Computed values

MnCoFe5Ni (P4/mmm) was studied in MEAM (force field), where its volume equals 11.7 Å³/atom.

ordered CdSe₀.₁S₀.₁Te₀.₈ (No. 6) was studied in DFT-PBE (remark: doubtful: it relaxed to a cell whose proportions differ from the given one's by over 8%), where its volume equals 34.1 Å³/atom.

rhombohedral Y<sub>2</sub>ScAlN<sub>4</sub> (R-3m) was studied in DFT-PBE, where its volume equals 12.4 Å³/atom.

Within DFT-PBEsol, SrPb (P21/m) is found to have a volume of 35.6 Å³/atom. Experimentally, SrPb (Cmcm) has a volume of 35.66 Å³/atom (diffraction).

monoclinic In<sub>2</sub>SeS (Cm) was studied in PET-OMat-S+D3(BJ) (machine-learned potential), where its volume equals 27.7 Å³/atom.

Within MACE-MPA-0 (machine-learned potential), tetragonal NbFeZn<sub>2</sub> (P4/mmm) is found to have a volume of 14.7 Å³/atom.

InGaAl2N4 (P1) was studied in SevenNet-l3i5+D3(BJ) (machine-learned potential), where its volume equals 11.9 Å³/atom.

brucite-type H<sub>2</sub>ZnO<sub>2</sub> was studied in PBE+D3(BJ), where its volume equals 8.2 Å³/atom. Measurements on H2ZnO2 (P212121) find a volume of 10.69 Å³/atom (diffraction).

Within DFT-PBEsol, hexagonal KMo<sub>2</sub>AgC<sub>2</sub> (P-6m2) is found to have a volume of 15.1 Å³/atom.

hexagonal Ta<sub>2</sub>AsP (P-6m2) was studied in DFT-PBE, where its volume equals 16.8 Å³/atom.

Within DFT-PBEsol, cubic Sc<sub>3</sub>AlN<sub>4</sub> (Pm-3m) is found to have a volume of 10.6 Å³/atom.

Within r2SCAN+SOC, tetragonal GeSiN<sub>2</sub> (I-42d) is found to have a volume of 12.1 Å³/atom.

ThPd2Si2 (I4/mmm) was studied in DFT (LDA), where its volume equals 17.1 Å³/atom.

triclinic Mg<sub>3</sub>ZnGe<sub>2</sub>Si<sub>2</sub>N<sub>8</sub> (P1) was studied in DFT-r2SCAN, where its volume equals 11.1 Å³/atom.

rhombohedral ScInAl<sub>2</sub>N<sub>4</sub> (R-3m) was studied in DFT-PBE, where its volume equals 10.4 Å³/atom.

Within PBE+D3(BJ), PtAsBr (P3m1) is found to have a volume of 22.0 Å³/atom.

trigonal SrMg<sub>2</sub>N<sub>2</sub> (P-3m1) was studied in PET-OMAD-S (machine-learned potential), where its volume equals 14.2 Å³/atom.

Within PBE+D3(BJ), Cd2ZnCl6 (C2/m) is found to have a volume of 23.8 Å³/atom.

Within DFT-PBEsol, B1 LiCl is found to have a volume of 16.2 Å³/atom. Experimentally, LiCl (Fm-3m) has a volume of 17.00 Å³/atom (diffraction).

Within PET-MAD-S 1.6+D3(BJ) (machine-learned potential), monoclinic GaIn<sub>3</sub>N<sub>4</sub> (Cm) is found to have a volume of 14.3 Å³/atom.

rhombohedral GeSb<sub>2</sub>Se<sub>2</sub>Te<sub>2</sub> (R3m) was studied in optB88-vdW, where its volume equals 30.2 Å³/atom.

Within rev-vdW-DF2, trigonal ZrHfCl<sub>6</sub> (P-31m) is found to have a volume of 25.7 Å³/atom.

Within DFT-r2SCAN, cubic perovskite KBiO<sub>3</sub> is found to have a volume of 14.8 Å³/atom.

Within DFT (LDA), Ge2SeTe (P21/m) is found to have a volume of 23.9 Å³/atom.